DFT results

Within hybrid DFT (HSE06), ordered GaP<sub>0.4</sub>As<sub>0.4</sub>Sb<sub>0.2</sub> (space group No. 5) is found to have a calculated widest gap near the Fermi level of 1.613 eV and a calculated gap between filled and empty levels of 1.613 eV.
B substituting for Si (site 1 of 3) in Ge7Si3 (space group Cm) (1 in 9) was studied in hybrid DFT (HSE06), where its calculated widest gap near the Fermi level equals 0.848 eV and its calculated gap between filled and empty levels equals 0.000 eV.
Na substituting for Pb (site 4 of 4) in Pb7STe6 (space group P-1) (1 in 14) was studied in hybrid DFT (HSE06), where its calculated widest gap near the Fermi level equals 1.070 eV and its calculated gap between filled and empty levels equals 0.000 eV.
Within HLE17, titanium-site bismuth (Bi<sub>Ti</sub>) in MgLu<sub>2</sub>TiO<sub>6</sub> (space group No. 14) (1 of 4 replaced) is found to have a calculated widest gap near the Fermi level of 1.665 eV and a calculated gap between filled and empty levels of 0.578 eV.
α-cristobalite GeO<sub>2</sub> (space group No. 92) was studied in PBEsol+D3(BJ), where its calculated widest gap near the Fermi level equals 3.494 eV and its calculated gap between filled and empty levels equals 3.494 eV. Measurements on GeO2 (rutile, P42/mnm) find a band gap of 4.68 eV.
Within DFT (r2SCAN), vanadium-site phosphorus (P<sub>V</sub>) (5-fold site) in LiV<sub>3</sub>O<sub>8</sub> (space group No. 11) (1 of 12 replaced) is found to have a calculated widest gap near the Fermi level of 1.721 eV and a calculated gap between filled and empty levels of 1.721 eV.
Thallium-site cadmium (Cd<sub>Tl</sub>) (12-fold site) in AgTl<sub>3</sub>Te<sub>2</sub> (space group No. 14) (1 of 12 replaced) was studied in hybrid DFT (HSE06), where its calculated widest gap near the Fermi level equals 0.724 eV and its calculated gap between filled and empty levels equals 0.000 eV.
Cd<sub>2</sub>ZnSe<sub>3</sub> (space group No. 157) was studied in hybrid DFT (HSE06), where its calculated widest gap near the Fermi level equals 1.708 eV and its calculated gap between filled and empty levels equals 1.708 eV. Experimentally, Cd2ZnSe3 (alloy, P63mc) has a band gap of 1.99 eV (295 K, photoluminescence).